Calculated properties

crystal & space group & theory & remark & volume [Å³ per atom] & experiment \\
\hline
Tb$_{3}$Fe$_{5}$O$_{12}$ garnet & - & AM05 & - & 11.6 & volume = 12.02 Å³/atom (diffraction) \\
perovskite rubidium manganese trifluoride & Pm$\bar{3}$m, No. 221 & r²SCAN0 & - & 15.0 & - \\
double perovskite cesium sodium bismuth chloride & - & PBEsol & - & 31.6 & volume = 31.87 Å³/atom (298 K, diffraction) \\
β-germanium(IV) sulfide & P2$_{1}$/c, No. 14 & HSEsol & - & 27.5 & volume = 25.78 Å³/atom (diffraction) \\
hexagonal InSc$_{3}$ & P6$_{3}$/mmc, No. 194 & revTPSS & - & 22.6 & volume = 23.13 Å³/atom (diffraction) \\
Na$_{2}$SO$_{3}$ (sodium sulphite) & P$\bar{3}$, No. 147 & vdW-DF-cx & - & 13.4 & volume = 13.10 Å³/atom (diffraction) \\
NdGaO$_{3}$ (NGO) & Pnma, No. 62 & optB86b-vdW & - & 11.7 & volume = 11.44 Å³/atom (diffraction) \\
GaGd$_{4}$S$_{9}$Sb & Aea2, No. 41 & r²SCANh & - & 22.6 & volume = 22.16 Å³/atom (293 K, diffraction) \\
Cu$_{2}$RbS$_{4}$V & Ama2, No. 40 & PBE & - & 23.9 & volume = 22.71 Å³/atom (293 K, diffraction) \\
S$_{3}$SnZr & Pnma, No. 62 & r²SCAN+D4 & - & 24.3 & volume = 23.63 Å³/atom (295 K, diffraction) \\
wurtzite magnesium telluride & - & vdW-DF3-opt2 & - & 33.8 & volume = 33.00 Å³/atom (diffraction) \\
CsCl-type thallium(I) iodide & Pm$\bar{3}$m, No. 221 & vdW-DF3-opt2 & - & 36.7 & volume = 36.99 Å³/atom (diffraction) \\
alpha-quartz-type GaAsO4 & P3121 & PBEsol & - & 13.8 & volume = 13.61 Å³/atom (173 K, diffraction) \\
Au & Fm-3m & vdW-DF-cx & - & 17.2 & volume = 16.88 Å³/atom (293 K, diffraction) \\
FeGe$_{3}$K$_{2}$Se$_{8}$ & P2$_{1}$, No. 4 & vdW-DF-cx & - & 27.8 & volume = 28.22 Å³/atom (153 K, diffraction) \\
B$_{3}$Ba$_{6}$BiS$_{12}$ & P2$_{1}$/c, No. 14 & r2SCAN & - & 26.0 & volume = 25.68 Å³/atom (293 K, diffraction) \\
Fe2B2O5 & P-1 & LAK & - & 10.3 & - \\
BiTeI (bismuth telluride iodide) & P3m1, No. 156 & revPBE+D3 & - & 36.2 & - \\
orthorhombic calcium chloride & Pnnm, No. 58 & rev-vdW-DF2 & - & 27.5 & volume = 28.09 Å³/atom (diffraction) \\
antifluorite sodium sulphide & Fm$\bar{3}$m, No. 225 & OFR2 & - & 22.5 & volume = 23.39 Å³/atom (diffraction) \\
LaTe$_{3}$ (lanthanum tritelluride) & Cmcm, No. 63 & optB86b-vdW & - & 32.0 & - \\
Rh$_{2}$Si & Pnma, No. 62 & r²SCAN+D4 & - & 13.0 & - \\
rutile (titania) & - & LDA & - & 10.1 & volume = 10.41 Å³/atom (diffraction) \\
WOF4 & P-1 & PBE & it relaxed far from the starting structure & 20.2 & WOF4 (C2/m): volume = 14.86 Å³/atom (diffraction) \\